formula & space group & lab value & functional & remark & heat of formation [eV/atom] \\
\hline
AgZn$_5$ & P$\bar{6}$2m & - & DFT-r2SCAN & - & -0.03 \\
chalcopyrite AuInS$_2$ & - & - & PET-OMat-S (machine-learned potential) & - & -0.29 \\
niobium monoxide (NbO) & P$\bar{6}$m2 & NbO (Pm-3m): formation enthalpy = -419.7 kJ/mol (298 K, Kubaschewski thermochemical tables) & MACE-MPA-0 (machine-learned potential) & - & -1.64 \\
MoCoPt2 & P4/mmm & - & MACE-MPA-0 (machine-learned potential) & - & -0.08 \\
InAl$_3$As$_2$P$_2$ & Pm & - & DFT-r2SCAN & - & -0.60 \\
NbZrW$_2$C$_4$ & P2/m & - & PET-OMAD-S (machine-learned potential) & - & -0.36 \\
CuAuBiSn$_2$ & P3m1 & - & DFT-HSE06 & - & 0.06 \\
Ge$_5$SSe$_3$Te & R3m & - & DFT-PBEsol & - & -0.21 \\
PuRhAl & P$\bar{6}$2m & - & DFT-PBEsol & not the ground state & -0.72 \\
PtCu$_6$Tl & P$\bar{6}$m2 & - & PET-OMat-S (machine-learned potential) & - & 0.05 \\
Hf$_5$Ga$_2$N$_3$ & R$\bar{3}$m & - & SOGGA & doubtful: it includes the strain energy of another functional's geometry & -1.42 \\
MgFeRh$_4$Al$_2$ & P4/mmm & - & optB88-vdW & doubtful: it includes the strain energy of another functional's geometry & -0.73 \\
ZrGe & Pnma & - & PET-OMAD-S (machine-learned potential) & - & -0.91 \\
Al6N2P3Sb & Pm & - & DFT-PBEsol & - & -0.55 \\
YCd$_2$ & Cmcm & - & rVV10 & doubtful: it includes the strain energy of another functional's geometry & -0.27 \\
Mg$_4$Hg$_2$S$_5$Se & P3m1 & - & DFT-PBEsol & - & -0.99 \\
HgCd3TeSe3 & R3m & - & MACE-MPA-0 (machine-learned potential) & - & -0.49 \\
Cd2Hg3S2Te3 & Imm2 & - & DFT-r2SCAN & - & -0.19 \\
MgPt4Zn3 & I4/mmm & - & revTPSS & doubtful: it includes the strain energy of another functional's geometry & -0.64 \\
K$_2$CdSnBr$_6$ & R3 & - & DFT-PBEsol & - & -1.32 \\
WPtNi$_4$Si$_6$ & P4mm & - & DFT-HSE06 & doubtful: it includes the strain energy of another functional's geometry & -0.43 \\
MgCu$_2$Cl$_6$ & C2/m & - & rVV10 & - & -1.12 \\
TiRu$_5$CoAl$_5$ & I$\bar{4}$m2 & - & OFR2 & doubtful: it includes the strain energy of another functional's geometry & -0.68 \\
Ti5Mo4Ni & P4/mmm & - & DFT-PBEsol & - & -0.14 \\